GGA-PBEsol run on HgBr3 (space group C2) finished: volume = 36 Å³ per atom
r2SCAN meta-GGA run on LiC2O2 (space group C2/m), +2% biaxial strain parallel to (010) finished: volume = 11 Å³ per atom
PET-OMat-S (machine-learned potential) run on A15 niobium-germanium (space group Pm-3n), uniaxial strain ∥ [001]: -1.5% finished: volume = 17 Å³ per atom; vs experiment: unstrained Nb3Ge (Pm-3n): volume = 17.25 Å³/atom (diffraction)
HSE06 hybrid DFT run on CuAuSn (space group I4/mmm) finished: volume = 18 Å³ per atom
HSE06 hybrid DFT run on RbKPdBr4 (space group Pmmm), under 6 GPa pressure finished: volume = 28 Å³ per atom
PET-MAD-S 1.6+D3(BJ) (machine-learned potential) run on Al3B2As5 (space group Imm2) finished: volume = 19 Å³ per atom
HSE06 hybrid DFT run on Hf2SnSb3 (space group P-4m2), +2.25% biaxial strain parallel to (100) finished: volume = 24 Å³ per atom
HISS run on HfNbMoN3 (space group P312) finished: volume = 11 Å³ per atom